{"formula": "α-titanium monoxide", "sg": "C2/m", "case": "(001) plane strained biaxially by +2%, remaining dimensions unchanged", "xc": "PBEsol", "E_strain [meV/atom]": 12.95, "mean in-plane stress σ∥ (positive = tensile) [GPa]": 9.509}
{"formula": "Ni2Sc2Sn", "sg": "P4/mbm", "case": "uniaxially strained by -1.5% along [001]", "xc": "PBE", "lattice parameter a [Å]": 7.153, "unit-cell edge length c [Å]": 3.352, "density [g/cm³]": 6.313, "mean nearest-neighbour distance [Å]": 2.635, "distance from scandium to the closest atom in its first coordination shell [Å]": 2.680, "distance from scandium to the furthest atom in its first coordination sphere [Å]": 2.706, "experiment": "unstrained Ni2Sc2Sn (P4/mbm): a = 7.093, c = 3.38 Å (diffraction)"}
{"formula": "ordered Hf0.25Zr0.25Ti0.5O2", "sg": "Pm", "xc": "SevenNet-l3i5 (machine-learned potential)", "E_form [eV per atom]": -3.18}
{"formula": "RhRu7", "sg": "Amm2", "case": "applied [001]–[100] shear of +1.2%", "xc": "PBEsol", "calculated E_gap [eV]": 0.00}